{"compound": "orthorhombic intermetallic Ti3Ru4Al", "space_group": "No. 47", "method": "r2SCAN meta-GGA", "density of states within about 0.4 eV of the Fermi energy [states/eV per atom]": 0.383}
{"compound": "tetragonal barium silver phosphide BaAg6P2", "space_group": "No. 123", "system": "La dopant on a Ba site, 1 in 4", "method": "rev-vdW-DF2", "density of states within about 0.4 eV of the Fermi energy [states/eV per atom]": 0.331}
{"compound": "nine-layer rhombohedral barium ruthenate", "system": "In dopant on a Ru site (site 1 of 2), 1 in 6", "method": "optPBE-vdW", "density of states within about 0.4 eV of the Fermi energy [states/eV per atom]": 0.588}
{"compound": "Mn8Al7As", "space_group": "Fd-3m", "system": "far pair", "method": "DFT (PBEsol)", "density of states within about 0.4 eV of the Fermi energy [states/eV per atom]": 0.974, "spin polarization near the Fermi level [%]": -75.55, "M_tot per cell [μ_B]": 25.01, "maximum site-projected spin moment [μ_B]": 1.915}
{"compound": "orthorhombic tungsten molybdenum vanadium selenide W2MoVSe8", "space_group": "No. 25", "method": "r2SCAN+rVV10", "remark": "doubtful: a missing or small moment may come from starting with too little spin, or none", "density of states within about 0.4 eV of the Fermi energy [states/eV per atom]": 0.335}
{"compound": "tetragonal lanthanum copper gallium germanide LaCu2GaGe", "space_group": "No. 107", "system": "Sn dopant on a Ga site, 1 in 5", "method": "r2SCAN meta-GGA", "density of states within about 0.4 eV of the Fermi energy [states/eV per atom]": 0.354}
{"compound": "Fe6GaSi", "space_group": "P4/mmm", "system": "Os substituting for Fe (site 2 of 3), 16.7% Os", "method": "HLE17", "density of states within about 0.4 eV of the Fermi energy [states/eV per atom]": 0.754, "spin polarization near the Fermi level [%]": -60.39, "M_tot per cell [μ_B]": 13.24, "maximum site-projected spin moment [μ_B]": 2.612}
{"compound": "NbMo2Se4Te2", "system": "sheet", "method": "HSE06 hybrid DFT", "density of states within about 0.4 eV of the Fermi energy [states/eV per atom]": 0.305}
{"compound": "orthorhombic intermetallic Fe2Pd6Au", "space_group": "No. 69", "method": "BLYP", "density of states within about 0.4 eV of the Fermi energy [states/eV per atom]": 0.806, "spin polarization near the Fermi level [%]": -51.77, "maximum site-projected spin moment [μ_B]": 3.242}
{"compound": "hexagonal Ti2MoC2Si", "space_group": "No. 187", "system": "N dopant on a C site (next to 3 Mo and 3 Ti), 1 in 16", "method": "HSE06 hybrid DFT", "density of states within about 0.4 eV of the Fermi energy [states/eV per atom]": 0.317}
{"compound": "Ti4GaC2As", "space_group": "P-6m2", "method": "r2SCAN+SOC", "density of states within about 0.4 eV of the Fermi energy [states/eV per atom]": 0.470}
{"compound": "Pt2Au19Cu14", "space_group": "P1", "system": "close pair", "method": "r2SCAN meta-GGA", "density of states within about 0.4 eV of the Fermi energy [states/eV per atom]": 0.296, "pair binding energy (negative = bound) [eV]": 0.002}
{"compound": "tetragonal intermetallic Cu3Zn", "space_group": "No. 139", "method": "HSEsol", "density of states within about 0.4 eV of the Fermi energy [states/eV per atom]": 0.220}
{"compound": "tetragonal intermetallic Ta5Mo3", "space_group": "No. 123", "system": "neutral vacancy on the Ta sublattice (site 3 of 3), 32-atom cell", "method": "DFT (PBEsol)", "density of states within about 0.4 eV of the Fermi energy [states/eV per atom]": 0.940}
{"compound": "tetragonal intermetallic TaIrNiZn", "space_group": "No. 119", "system": "Pt dopant on an Ir site, 1 in 8", "method": "r2SCAN meta-GGA", "density of states within about 0.4 eV of the Fermi energy [states/eV per atom]": 0.569}
{"compound": "Ir4NbSn7", "space_group": "Immm", "system": "close pair", "method": "r2SCAN meta-GGA", "density of states within about 0.4 eV of the Fermi energy [states/eV per atom]": 0.350}
{"compound": "Ta4MoSSe9", "space_group": "Cm", "method": "HSE06+D3(BJ)", "density of states within about 0.4 eV of the Fermi energy [states/eV per atom]": 0.435}
{"compound": "hexagonal nickel indium tin antimonide Ni6In2SnSb", "space_group": "No. 187", "system": "Co dopant on a Ni site (next to 2 In, 6 Ni and 3 Sb), 1 in 24", "method": "mBEEF", "density of states within about 0.4 eV of the Fermi energy [states/eV per atom]": 0.608}
{"compound": "hexagonal intermetallic Ag2In", "space_group": "No. 187", "method": "r2SCAN+D3(BJ)-ATM+SOC", "remark": "doubtful", "density of states within about 0.4 eV of the Fermi energy [states/eV per atom]": 0.245}
{"compound": "NbS", "space_group": "P3m1", "system": "Zr substituting for Nb, 1 in 18", "method": "optB88-vdW", "density of states within about 0.4 eV of the Fermi energy [states/eV per atom]": 0.600}
{"compound": "rhombohedral titanium vanadium tungsten carbide Ti3VWC5", "space_group": "No. 160", "system": "neutral vacancy on the C sublattice (site 1 of 5), 40-atom cell", "method": "DFT (PBEsol)", "density of states within about 0.4 eV of the Fermi energy [states/eV per atom]": 0.344}
{"compound": "hexagonal Sc2AsTe", "space_group": "No. 194", "system": "(11-20) slab, 7.8 Å film", "method": "HSE06 hybrid DFT", "density of states within about 0.4 eV of the Fermi energy [states/eV per atom]": 0.439}
{"compound": "tetragonal intermetallic BaMg2AuAg", "space_group": "No. 107", "method": "DFT (PBEsol)", "density of states within about 0.4 eV of the Fermi energy [states/eV per atom]": 0.521}
{"compound": "triclinic intermetallic LaFeAl11", "space_group": "No. 2", "system": "neutral Al self-interstitial, 26-atom cell", "method": "HSE06 hybrid DFT", "density of states within about 0.4 eV of the Fermi energy [states/eV per atom]": 0.368}
{"compound": "hexagonal scandium germanide Sc5Ge3", "space_group": "No. 193", "system": "Na dopant on a Ge site, 1 in 12", "method": "r2SCAN meta-GGA", "density of states within about 0.4 eV of the Fermi energy [states/eV per atom]": 0.696}
{"compound": "WAlO4", "space_group": "Cmmm", "system": "Sb substituting for W, 1 in 4", "method": "r2SCAN meta-GGA", "remark": "doubtful: the average over energy may be far from the value at the Fermi level itself, and can even change the other way", "density of states within about 0.4 eV of the Fermi energy [states/eV per atom]": 0.234}
{"compound": "WC-type HfS", "space_group": "P-6m2", "system": "P substituting for S, 1 in 18", "method": "DFT (PBEsol)", "density of states within about 0.4 eV of the Fermi energy [states/eV per atom]": 0.212}
{"compound": "CsCl-type iron monoaluminide", "method": "r2SCAN meta-GGA", "density of states within about 0.4 eV of the Fermi energy [states/eV per atom]": 1.034, "spin polarization near the Fermi level [%]": -79.14, "maximum site-projected spin moment [μ_B]": 0.875, "measured": "ordered moment = 0 μB (for Fe)"}
{"compound": "L10 TaIr", "method": "r2SCAN meta-GGA", "density of states within about 0.4 eV of the Fermi energy [states/eV per atom]": 0.710}
{"compound": "monoclinic lithium manganese zirconium selenide Li2MnZrSe4", "space_group": "No. 10", "system": "neutral Zr-on-Li antisite defect (site 1 of 2), 32-atom cell", "method": "r2SCAN meta-GGA", "remark": "not the ground state", "density of states within about 0.4 eV of the Fermi energy [states/eV per atom]": 0.169, "spin polarization near the Fermi level [%]": -35.26, "M_tot per cell [μ_B]": 18.86, "maximum site-projected spin moment [μ_B]": 4.494}
{"compound": "tetragonal intermetallic Pt5GaBi", "space_group": "No. 123", "system": "Pb dopant on a Bi site, 1 in 4", "method": "LDA (VWN)", "density of states within about 0.4 eV of the Fermi energy [states/eV per atom]": 0.434}
{"compound": "triclinic cobalt aluminum germanide Co7Al11Ge", "space_group": "No. 2", "system": "far pair", "method": "HSE06 hybrid DFT", "density of states within about 0.4 eV of the Fermi energy [states/eV per atom]": 0.192}